When LiAg in #166 is calculated with DFT-PBE (remark: doubtful), the volume is 16.7 Å³/atom. Experimentally, LiAg (Pm-3m) has a volume of 15.90 Å³/atom (diffraction).
When Mg2TlAl in F-43m is calculated with PBEsol+D3 (remark: doubtful: it includes the strain energy of another functional's geometry), the formation energy is 0.06 eV/atom.
When TaGe in F-43m is calculated with DFT-PBE (remark: doubtful: the cell is unstable against strain in DFT), the elastic constant C11 is 96.40 GPa, the elastic constant C12 is 83.17 GPa and the elastic constant C44 is -11.70 GPa.
When cubic Laves phase LaNi2 ((001)-plane biaxial strain: -3%) is calculated with DFT-PBE, the density of states within about 0.2 eV of the Fermi level is 0.581 states/eV per atom, the energy relative to the unstrained cell is 11.46 meV/atom and the mean in-plane stress, positive in tension is -4.074 GPa.
When Pd2GeSi in #99 is calculated with DFT-r2SCAN (remark: doubtful), the density of states within about 0.2 eV of the Fermi level is 0.223 states/eV per atom.
When HfZrTi2S8 in #35 ((001)-plane biaxial strain: +1%) is calculated with DFT-PBE, the longest distance from S to its first shell of neighbours is 2.624 Å and the strain normal to the (001) plane is -0.748 %.
We ran DFT-PBEsol on CuAl4 in #139 and found that its resistivity times mean free path, ρλ (along c) is 8.196 10⁻¹⁶ Ω m².
When rutile-type ZrO2 is calculated with DFT-PBEsol, the energy relative to the P21/c structure is 76.01 meV/atom.